DFT results

Compound; Symmetry; System; Functional; Calculated smallest direct gap [eV]; experimental value
corundum-type In2O3; R-3c; +1.5% biaxial strain in the (11-20) plane; HSE; 2.589; unstrained In2O3 (cubic bixbyite, Ia-3): band gap 2.7 eV (single crystal, photoemission)
ZnHg2Cd2S5; #160; +1.5% (0001) biaxial strain, out-of-plane dimension fixed; DD-RSH-CAM; 1.396; -
Pb2ZnS3; C2/m; -; GGA-PBEsol; 1.149; -
AlGa2BAs4; #121; at the lattice parameters of Ga2AlBP4; HSE; 1.407; -
Li5GaO4; P2/m; on the lattice of Li5InO4; evGW0@r2SCAN; 5.775; -
Bi4SnS7; #164; uniaxial strain ε = -1.2% along [11-20]; PBE0; 1.687; -
Ga3InSb4; #115; -; HSE12s; 0.617; Ga0.75In0.25Sb (alloy, F-43m): band gap 0.5 eV (polycrystal, 300 K, electrical and optical)
ZnS; #156; +1.8% [0001]/[1-100] shear strain; LDA; 1.901; unstrained ZnS (cubic, F-43m): band gap 3.8 eV (single crystal)